First-principles data

Calculations on LaZnAl2Si in I4mm with r2SCAN-L yield a density of states within about 0.2 eV of the Fermi level of 0.492 states/eV per atom. With HSE06, we obtain for BeHg₃S₄ in P-43m, cubic (at 2 GPa) (remark: doubtful: the k-mesh, or the interpolation on it, may be too coarse) an extinction coefficient at 589 nm of 0.234. Calculations on C11H17NS3 in P1 with HISS (remark: doubtful) yield an electron effective mass of 4.83 electron masses. Calculations on PtGe₄ in P3₁21, trigonal with WC yield a density of states within about 0.4 eV of the Fermi level of 0.270 states/eV per atom. With PET-OMat-S (machine-learned potential), we obtain for CrAg₃Te₄ in Imm2, orthorhombic a transverse speed of sound in a polycrystal of 0.848 km/s and an elastic Debye temperature of 90.76 K. Calculations on TiMnIrSn in F-43m, cubic with BLYP (remark: without LO-TO splitting) yield a highest zone-center phonon of 209 cm⁻¹. With HSE06, we obtain for SrCu₂O₂ in I4₁/amd, tetragonal a lattice constant a of 5.511 Å, a lattice constant c of 9.834 Å, a density of 5.487 g/cm³ and a mean distance to the nearest neighbour of 1.968 Å. Experimentally, it has a = 5.48, c = 9.82 Å and a density of 5.54 g/cm³ (single crystal, X-ray density, X-ray diffraction). With mBJ, we obtain for Pb₃CdSe₄ in I4/mmm, tetragonal a theoretical smallest direct gap of 0.888 eV. Calculations on GaAl₅P₆ in P31m, trigonal (uniaxially strained by +0.5% along [11-20]) with PBEsol yield a lowest optical phonon at the zone centre (negative if imaginary) of 92.26 cm⁻¹, a mean electronic relative permittivity of 8.737 and a long-wavelength refractive index (mean over directions) of 2.956. Calculations on SrPdIn3Ga in Cm (-1% uniaxial strain along [010]) with HSE06 yield a density of states within about 0.4 eV of the Fermi level of 0.332 states/eV per atom, an energy relative to the unstrained cell of 0.660 meV/atom and a uniaxial stress, positive in tension of -0.790 GPa. Calculations on MgGa2O4 in Pnma with r2SCAN yield a density of 5.696 g/cm³, a mean distance to the nearest neighbour of 1.979 Å, a lattice constant a of 9.039 Å, a lattice constant b of 2.890 Å, a lattice constant c of 10.17 Å and a mean distance from the Mg site to its 8 nearest neighbours of 2.298 Å. Experimentally, MgGa2O4 (spinel, Fd-3m) has a density of 5.298 g/cm³ (X-ray density). With r2SCAN, we obtain for In₃AlP₃As in Pmm2, orthorhombic (in the Ga₃AlP₃As lattice) a mean distance to the nearest neighbour of 2.360 Å and a mean distance from the In site to its 4 nearest neighbours of 2.418 Å. Calculations on Mo₂SSe₃ in P1, triclinic with rev-vdW-DF2 yield an energy relative to the Pm order of 19.97 meV/atom. With GFN1-xTB (tight binding), we obtain for Rh in Fm-3m (+1.2% uniaxial strain along [111]) an energy relative to the unstrained cell of 1.746 meV/atom and a uniaxial stress, positive in tension of 2.857 GPa. With r2SCAN, we obtain for AgCuHgGeTe₄ in Ama2, orthorhombic a volume of 31 Å³ per atom. Calculations on In₇GaSe₅S₃ in P3m1, trigonal (at 1.5 GPa) with PBEsol+D3(BJ) yield a theoretical smallest direct gap of 0.491 eV. Calculations on V₂TiS₄Se₂ in P3m1, trigonal with LDA yield a magnetic moment of 0.2 μB per atom. Calculations on Au₂Ag₂Ga in P4/mbm, tetragonal (uniaxially strained by -2% along [110]) with PBEsol yield a density of states within about 0.2 eV of the Fermi level of 0.319 states/eV per atom and a uniaxial stress, positive in tension of -1.968 GPa. With PET-OMAD-S (machine-learned potential), we obtain for IrPt2Ge4 in C2/m a shear modulus (Hill average) of 66.46 GPa, a Young's modulus (Hill average) of 172.6 GPa, a Poisson's ratio (Hill average) of 0.299, a longitudinal speed of sound in a polycrystal of 4.315 km/s, a transverse speed of sound in a polycrystal of 2.311 km/s and an elastic Debye temperature of 301.0 K. With PET-OMAD-S (machine-learned potential), we obtain for Ta8Ru in I4/mmm (-3% biaxial strain in the (100) plane) an energy relative to the unstrained cell of 25.73 meV/atom and a mean in-plane stress, positive in tension of -8.686 GPa. Calculations on C₂₄H₁₆F₄I₂N₂ in P-1, triclinic (ε = +2.4% along [010], all other strain components zero) with HSE06+D3(BJ) (remark: doubtful) yield an electron effective mass of 6.08 electron masses. With r2SCAN+D3(BJ), we obtain for TiMo₃Se₅Te₃ in Cm, monoclinic (ε_biax = +0.75% in the (100) plane) a longest distance from Mo to its first shell of neighbours of 2.787 Å and a strain normal to the (100) plane of -0.403 %. Calculations on C₈H₂₄Ga₂N₂ in P2₁/c, monoclinic with rVV10 yield a shear modulus (Hill average) of 4.39 GPa, a Young's modulus (Hill average) of 11.54 GPa and a Poisson's ratio (Hill average) of 0.314. Calculations on C₈H₁₈N₂Se₄ in C2/m, monoclinic (in the C₈H₁₈N₂S₄ lattice) with r2SCAN+D3(BJ) (remark: doubtful) yield a hole mass (harmonic mean over directions) of 2.998 m_e. Calculations on CaPbZn₂O₂S₂ in P3m1, trigonal with vdW-DF3-opt2 yield a volume of 18 Å³ per atom. With r2SCAN, we obtain for InAl₅P₃Sb₃ in P3m1, trigonal (ε_biax = +0.8% in the (0001) plane) a strain normal to the (0001) plane of -0.397 %. With PET-MAD-S 1.6 (machine-learned potential), we obtain for ScRu₂Sb₂ in I4/mmm, tetragonal a bulk modulus of 130 GPa. Calculations on Nb₂Ru₇Co₃ in Pm, monoclinic with r2SCAN (remark: doubtful) yield a volume of 14 Å³ per atom. With rev-vdW-DF2, we obtain for Bi₈TeSe₃S₂ in Pm, monoclinic a formation energy of -0.3 eV per atom. With HSE06, we obtain for NbFe₂Al in P4/mmm, tetragonal a bulk modulus of 216 GPa. With HSE06+D3, we obtain for AgAuCl4 in C2/m (+4.5% uniaxial strain along [001]) a theoretical band gap of 1.9 eV. Calculations on Hf₂SnGeO₈ in Cmmm, orthorhombic with MACE-MPA-0 (machine-learned potential) yield a lowest optical phonon at the zone centre (negative if imaginary) of 86.42 cm⁻¹.